DFT results

ordered Ge0.375Si0.625 (space group #38) / PET-OMat-S (machine-learned potential) / bulk modulus K 74 GPa
TaCoSb (space group F-43m), (110) surface, 10.5 Å film / PBE / mean nearest-neighbour (NN) spacing 2.506 angstrom / film thickness (nucleus to nucleus) 8.921 angstrom / shortest interatomic distance d_min 2.393 angstrom
SnPN3 (space group Amm2) / HSE06 / calculated energy band gap 2.66 eV
Y4InN5 (space group #71), (010) slab, 4.8-Å-thick slab / PBEsol / electron affinity χ 2.29 eV
phenacite-type germanium nitride, (0001) slab, 7.7-Å-thick slab / PBEsol+D3 / ionization potential 5.97 eV
CsRb3WSeO6 (space group #143) / PET-OMat-S+D3(BJ) (machine-learned potential) / bulk modulus K 21 GPa
MnFe6 (space group #12), (100) slab, 8.7-Å-thick slab / PBEsol / mean nearest-neighbour (NN) spacing 2.391 angstrom / film thickness (nucleus to nucleus) 7.887 angstrom / shortest interatomic distance d_min 2.349 angstrom
Ga2NP (space group P3m1), (11-20) surface, 7.1 Å film / optB88-vdW / ionization potential 5.60 eV
AlIn5N6 (space group #157), (10-10) slab, 15.8-Å-thick slab / PBE / calculated lowest direct band-gap energy E_dir 0.486 eV
orthorhombic tridymite (silica) (space group #20) / PBE / atomic volume 15.7 Å³/atom; vs experimental value: volume 15.08 Å³/atom (diffraction)
ordered GeS0.25Te0.75 (space group #6) / rVV10 / density ρ 5.239 g cm⁻³ / mean nearest-neighbour (NN) spacing 2.740 angstrom / unit-cell edge length a 4.424 angstrom / cell length b 4.181 angstrom / unit-cell edge length c 12.13 angstrom / lattice parameter β (conventional cell) 94.76 °
La2NiO4 (space group #69) / revPBE / net magnetization 0.18 μB/atom
AlN (space group F-43m), (110) surface, 18.6 Å film / r2SCAN+rVV10 / surface energy σ 2.72 J m⁻²
alpha-cristobalite-like carbon dioxide, (100) slab, 8.0-Å-thick slab / MACE-MPA-0 (machine-learned potential) / surface energy σ -0.05 J m⁻²
ScNbInC (space group P63mc), (10-10) surface, 14.1 Å film / PBEsol / density of electronic states g(E) within roughly 0.2 eV on either side of the Fermi level 0.588 states/eV per atom
hcp Al (space group P63/mmc), (10-10) surface, 14.8 Å film / CHGNet 0.3.0 (machine-learned potential) / surface energy σ 0.42 J m⁻²; vs experimental value: Al (Fm-3m): mean surface energy 1.14 J/m² (at 23-32% of melting temperature, possibly oxidized surface, void annealing)